rVV10 gives PtNiSe4 (P2/m) (on the lattice of PtNiS4) (remark: without LO-TO splitting) a top optical phonon of 281 cm-1.
r2SCAN meta-GGA predicts that trigonal Al3Cu2Rh (No. 164) has a resistivity from phonons at 300 K (in the basal plane) of 6.970 μΩ cm, a resistivity from phonons at 300 K (along c) of 10.52 μΩ cm, an electron-phonon coupling constant λ of 0.244 and an electrons' mean free path at 300 K of 17.69 nm.
HSE06 hybrid DFT predicts that Mg2CdZnS4 (I-42m) has a lowest optical phonon at the zone centre (negative if imaginary) of 81.46 cm⁻¹.
AM05 gives Cu2ZnSnS4 (P-42c) an energy relative to the I-4 structure of 3.57 meV/atom.
MACE-MPA-0 (machine-learned potential) predicts that Mg2Cd3ZnO6 (C2) has an energy of formation of -1.69 eV/atom.
BEEF-vdW gives cubic BaF6Te (No. 225) (remark: doubtful: it includes the strain energy of another functional's geometry) an energy of formation of -2.87 eV/atom.
r2SCAN meta-GGA gives monoclinic CdSe7Y4 (No. 8) (remark: without LO-TO splitting) a top optical phonon of 219 cm-1.
DFT-LDA predicts that tetragonal Cs2H4Mg (No. 139) has a volume of 17.6 Å³/atom. In experiments on Cs2H4Mg (Pnma), the volume is 23.59 Å³/atom (diffraction).